DFT results

Compound  Space group  System  observed  Method  Remark  Result
2H-tin(IV) sulfide  #164  two-dimensional crystal, layer count 1  bulk SnS2 (CdI2 type, P-3m1): smallest direct gap 2.88 eV (single crystal, forbidden direct transitions, optical absorption)  DFT (LDA)  -  calculated direct band gap 1.603 eV
rutile magnesium fluoride (100)  #136  4.7 Å slab  -  SevenNet-0 (machine-learned potential)  -  surface energy σ 0.68 J/m²
ordered Sc$_{0.5}$Al$_{0.5}$N (010)  #12  6.0 Å slab  -  BLYP  doubtful: it includes the strain energy of another functional's geometry  surface energy σ 2.25 J/m²
TaSb2  C2/m  (001) surface, 7.1 Å film  -  DFT-PBEsol  -  mean NN distance 2.805 angstrom; slab thickness between the outermost nuclei 5.446 angstrom; minimum interatomic distance 2.788 angstrom
ordered Ge$_{0.5}$Si$_{0.5}$O$_2$ (001)  #4  14.3 Å slab  -  DFT-PBE  -  surface energy σ 1.46 J/m²
Ag$_2$In$_3$ (0001)  #164  11.7 Å slab  -  MACE-MPA-0 (machine-learned potential)  -  surface energy σ 0.45 J/m²
Zn6Se3Te2S  P1  -  -  Stillinger-Weber (force field)  -  V/N 22.9 Å³ per atom
MgCd$_2$Zn$_2$Te$_5$ (11$\bar{2}$0)  #160  4.5 Å slab  -  DFT (LDA)  -  E$_{vac}$ − E$_{CBM}$ 3.21 eV
ordered TiSi$_{0.5}$Ge$_{0.5}$  #12  -  -  DFT (LDA)  doubtful: it includes the strain energy of another functional's geometry  heat of formation -0.59 eV/atom
hcp Pd  P63/mmc  (10-10) surface, 14.1 Å film  Pd (fcc, Fm-3m): mean surface energy 2.1 J/m²  DFT (r2SCAN)  -  surface energy σ 1.55 J/m²
VCr$_2$O$_6$ (001)  #136  4.3 Å slab  -  RPBE  -  work function 4.34 eV
CdHgSTe  #156  -  -  DFT (LDA)  -  calculated band gap 0.00 eV
MgCd2Se3  P3m1  P substituting for Se (next to 4 Cd), 1 in 12  -  DFT (r2SCAN)  doubtful: the moment doesn't fit the electron count, so bands are partly filled on this k-mesh  net μ$_{spin}$ per cell 0.777 μB; largest local magnetic moment (spin contribution) 0.185 μB
B3 aluminum antimonide (110)  -  10.9 Å slab  ionisation energy 5.22 eV (single crystal, (110) face, 2e+17 carriers per cm³, 300 K, p-type, photoemission threshold)  PBE+D3  -  ionization energy 4.67 eV
graphite (carbon)  #194  two-dimensional crystal, layer count 1  -  DFT (LDA)  -  cleavage energy 0.14 J/m²
fluorite-type cobalt disilicide (110)  #225  5.6 Å slab  CoSi2 (Fm-3m): work function 4.62 eV (polycrystal)  DFT-PBEsol  -  work function 4.95 eV
vacancy-ordered double perovskite Cs2SnBr6  Fm-3m  (111) surface, 6.2 Å film  -  DFT-PBEsol  -  calculated direct band gap 1.784 eV
AlBPN  #24  -  -  DFT-PBEsol  -  average distance from P to its 4 nearest neighbors 2.201 angstrom
Au$_2$S$_3$I  #166  neutral point defect V$_\text{I}$, 24-atom cell, μ$_i$ = μ$_i$(pure element)  -  DFT-PBEsol  -  defect formation enthalpy ΔH$_f$ 0.03 eV
NbSeSBr2  Cm  -  -  PBE+D3(BJ)  doubtful  mean high-frequency relative permittivity 6.636; static refractive index n(0) averaged over directions 2.576
BaAgO$_2$ (001)  #63  6.6 Å slab  -  rev-vdW-DF2  doubtful: it includes the strain energy of another functional's geometry  surface energy σ 0.81 J/m²
Cd$_4$Zn$_2$S$_3$Se$_3$  #156  neutral point defect V$_\text{Cd}$ (site 4 of 4), 36 atoms per supercell  -  DFT-PBE  -  average displacement of first-nearest-neighbor atoms away from the defect site -0.067 angstrom; maximum change in position of a host atom 0.134 angstrom
ordered Mo$_{0.5}$W$_{0.5}$Se$_2$  #187  neutral point defect V$_\text{W}$, 24-atom cell, μ$_i$ = μ$_i$(pure element)  -  PBE+D3(BJ)  -  defect formation enthalpy ΔH$_f$ 4.84 eV
SrAl$_4$  #139  -  -  MACE-MPA-0 (machine-learned potential)  -  heat of formation -0.23 eV/atom
Li$_4$Ta$_3$NbO$_{12}$  #146  -  -  MACE-MPA-0 (machine-learned potential)  -  bulk modulus B 112 GPa
CaTi$_2$O$_5$  #59  -  -  DFT-PBE  -  unit-cell parameter a 3.605 angstrom; cell parameter along the b axis 11.74 angstrom; lattice parameter c 5.038 angstrom; density 3.361 g/cm3; mean NN distance 1.887 angstrom; minimum interatomic distance 1.714 angstrom
BaTe$_2$S  #113  -  -  DFT-PBE  -  V/N 34.3 Å³ per atom
TaNbW$_2$S$_8$  -  two-dimensional crystal  -  DFT-PBEsol  -  work function 5.95 eV
Be$_3$Mn (111)  #221  11.2 Å slab  -  DFT (r2SCAN)  -  calculated band gap 0.00 eV
ordered CdSe$_{0.5}$Te$_{0.5}$  #160  neutral point defect Cd$_\text{Te}$, 28-atom cell, μ$_i$ = μ$_i$(pure element)  -  DFT-PBEsol  doubtful  defect formation enthalpy ΔH$_f$ 2.79 eV
BN (boron nitride)  #187  -  BN (hexagonal (h-BN), P63/mmc): smallest direct gap 6.45 eV (film, doped, 300 K, photocurrent excitation spectroscopy)  WC  -  calculated direct band gap 4.382 eV
Mo$_2$CrN$_3$  #187  neutral point defect N$_\text{i}$, 24-atom cell, μ$_i$ = μ$_i$(pure element)  -  MACE-MPA-0 (machine-learned potential)  -  defect formation enthalpy ΔH$_f$ 4.34 eV